Calculated properties

tetragonal TbCuAs2 [P4/nmm] was studied in r²SCAN, where its computed band gap equals 0.0 eV.
trigonal In2Al4As5Sb [P3m1] (+0.5% isotropic strain within the (0001) plane) was studied in HSE, where its computed band gap equals 1.1 eV.
CaSiP2O8 [C2/c] was studied in r²SCAN, where its computed band gap equals 6.6 eV.
Within GGA-PBEsol, tetragonal YIn2AlP4 [I4/mmm] is found to have a computed band gap of 0.0 eV.
Within HSE, trigonal ScAgMo2O8 [P-3m1] is found to have a computed band gap of 4.8 eV.
orthorhombic copper indium sulfide [Fdd2] (ordered, space group I-42d) was studied in HSE, where its computed band gap equals 1.2 eV. In experiments on CuInS2 (chalcopyrite), the band gap is 1.5 eV (direct, rounded value).
Within PBEsol+SOC, tetragonal NdBiSbO4Cl [I4/mmm] is found to have a computed band gap of 0.0 eV.
orthorhombic Ga5Sb2AsS3 [Pmm2] was studied in GGA-PBEsol, where its computed band gap equals 0.1 eV.
Within DFT-LDA, MnFeGe [P63/mmc] (at 3 GPa) is found to have a computed band gap of 0.0 eV.
3R-tungsten disulfide [R3m] ([1-100] axis strained uniaxially by +1%) was studied in SG4, where its computed band gap equals 1.1 eV. Measurements on unstrained WS2 (3R, R3m) find an optical gap of 2.07 eV.
monoclinic CdGa4O7 [C2/c] was studied in HSE, where its computed band gap equals 3.8 eV.
Within PBE0, monoclinic niobium diarsenide [C2/m] ((001) biaxial strain, ε∥ = +2.4%, ε⊥ = 0) (remark: doubtful) is found to have a computed band gap of 0.5 eV. In experiments on unstrained NbAs2 (C2/m), the band gap is 0 eV (a metal, no gap).
Within r2SCAN+D3(BJ)-ATM+SOC, tetragonal K2CdSiTe4 [I-42m] is found to have a computed band gap of 1.3 eV.
trigonal W2TiS2Se4 [P3m1] (-3.6% uniaxial deformation along [11-20], cell otherwise fixed) was studied in r2SCAN+rVV10, where its computed band gap equals 0.0 eV.
Within HSEsol+SOC, orthorhombic Nb6AgAu3 [Amm2] is found to have a computed band gap of 0.0 eV.
monoclinic antimony arsenide [C2/c] was studied in HSE12s, where its computed band gap equals 0.0 eV. Experiment gives SbAs (R3m) a band gap of 0 eV (metallic, no gap).
Within HSE, monoclinic Li2CrCl4 [C2/m] is found to have a computed band gap of 3.3 eV.
trigonal BaScRhO6 [P-31c] ((0001) biaxial strain, ε∥ = -3%, ε⊥ = 0) was studied in r²SCAN, where its computed band gap equals 0.0 eV.
Within HSE06+D3(BJ), rhombohedral C4Cl3CoO4Si [R3] is found to have a computed band gap of 5.4 eV.
trigonal Mg2Al2Se5 [P-3m1] (external pressure of 1 GPa) was studied in PBEsol+D3(BJ), where its computed band gap equals 1.3 eV.
tetragonal BeMnS2 [I-42d] was studied in HSE, where its computed band gap equals 3.9 eV.
Within LAK, tetragonal Zn2GePbAs4 [I-42m] is found to have a computed band gap of 0.0 eV.
orthorhombic CdPb4SeTe4 [Imm2] was studied in SG4, where its computed band gap equals 0.7 eV.
Within HSE, hexagonal RhCo7 [P-6m2] is found to have a computed band gap of 0.0 eV.